First-principles data

Calculations on Hf2KLaO6 (Pmm2, orthorhombic) with PBEsol yield a unit cell dimension a of 4.064 angstrom, a b-axis length of 8.219 angstrom, a length of lattice vector c of 4.083 angstrom, a D_calc of 7.682 g cm⁻³ and a mean nearest-neighbor separation of 2.173 angstrom. With PBE, we obtain for As2NiO6 (P-31m, trigonal) a unit cell dimension a of 4.855 angstrom, a length of lattice vector c of 4.484 angstrom, a D_calc of 5.524 g cm⁻³, a mean nearest-neighbor separation of 1.896 angstrom, a minimum distance from O to its nearest neighbors of 1.866 angstrom and a distance from O to its farthest first-shell neighbor of 1.866 angstrom. Measurements on it find a = 4.758, c = 4.435 Å (neutron powder diffraction). Calculations on LaYAl2O6 (I-42m) (at 1.5 GPa) with PBEsol yield a unit cell dimension a of 5.243 angstrom, a length of lattice vector c of 7.524 angstrom, a D_calc of 6.065 g cm⁻³, a mean nearest-neighbor separation of 1.989 angstrom, a minimum distance from Al to its nearest neighbors of 1.881 angstrom and a distance from Al to its farthest first-shell neighbor of 1.893 angstrom. With PBE, we obtain for BiClSe (Pnma, orthorhombic) (at 1.5 GPa) a unit cell dimension a of 13.09 angstrom, a b-axis length of 4.091 angstrom, a length of lattice vector c of 6.915 angstrom, a D_calc of 5.803 g cm⁻³, a mean nearest-neighbor separation of 2.862 angstrom and a minimum distance from Bi to its nearest neighbors of 2.836 angstrom. Calculations on TiVN2 (Pmm2) (+2% biaxial strain in the (010) plane) with r²SCAN yield a unit cell dimension a of 2.716 angstrom, a b-axis length of 2.788 angstrom, a length of lattice vector c of 4.974 angstrom, a D_calc of 5.591 g cm⁻³, a mean nearest-neighbor separation of 2.108 angstrom and a minimum distance from V to its nearest neighbors of 2.096 angstrom. Calculations on MgNb2 (P63/mmc) with PBEsol yield a unit cell dimension a of 4.716 angstrom, a length of lattice vector c of 5.550 angstrom, a D_calc of 6.529 g cm⁻³ and a mean nearest-neighbor separation of 2.740 angstrom. With PBE, we obtain for F6Pb2Zn (I4/mmm, tetragonal) a unit cell dimension a of 4.027 angstrom, a length of lattice vector c of 16.17 angstrom, a D_calc of 7.520 g cm⁻³ and a mean nearest-neighbor separation of 2.246 angstrom. With PBE+D3(BJ), we obtain for MoReSe4 (P-6m2, hexagonal) a unit cell dimension a of 3.256 angstrom, a length of lattice vector c of 12.64 angstrom, a D_calc of 8.559 g cm⁻³ and a mean nearest-neighbor separation of 2.525 angstrom.